Computed values

ordered Ga0.5Al0.5Sb [P-4m2] by WC -> calculated smallest direct gap 0.471 eV
LaScAl2O6 [I-42m], at 1.5 GPa by HSEsol -> calculated smallest direct gap 4.612 eV
marcasite-type RuP2 by PBE -> calculated smallest direct gap 0.955 eV
chalcopyrite CuGaSe2 by HSEsol -> calculated smallest direct gap 1.263 eV; vs experiment: band gap 1.6 eV
BaSi6N8 [Imm2], biaxial ε∥ = -1%, (100) plane by PBE -> calculated smallest direct gap 3.692 eV
ordered Hf0.5Ti0.5O2 [P-42_1m], +2.4% biaxial strain parallel to (001), zero out-of-plane strain by r2SCAN -> calculated smallest direct gap 2.849 eV
In2GeSiO7 [Cm], under +3% shear between [100] and [010] by HSE06@PBE -> calculated smallest direct gap 4.263 eV
GaSe, 2D slab by HSE06 -> calculated smallest direct gap 2.776 eV
Bi2Te3 [R-3m] by HSE03 -> calculated smallest direct gap 0.454 eV; vs experiment: smallest direct gap 0.18 eV
InGa7Se7S [P3m1], under +0.75% shear between [1-100] and [0001] by rSCAN -> calculated smallest direct gap 1.321 eV
ordered InTe0.5Se0.5 [R3m], external pressure of 2 GPa by PBE0@PBE -> calculated smallest direct gap 1.020 eV
ordered In0.25Ga0.75N [P3m1] by r2SCAN -> calculated smallest direct gap 1.072 eV; vs experiment: In0.25Ga0.75N (alloy, wurtzite, P63mc): band gap 2.71 eV (film, spectroscopic ellipsometry)
ScInAl2N4 [Pm] by PBEsol -> calculated smallest direct gap 2.061 eV
BaScO2I [Cmcm] by HSE06 -> calculated smallest direct gap 4.162 eV
SnSe2 [Ibam] by HSE06@PBE -> calculated smallest direct gap 2.358 eV; vs experiment: SnSe2 (CdI2 type, P-3m1): smallest direct gap 1.97 eV (single crystal, 77 K, allowed direct transitions, optical absorption edge)
KCaZrNbO6 [F-43m] by HSE06 -> calculated smallest direct gap 3.815 eV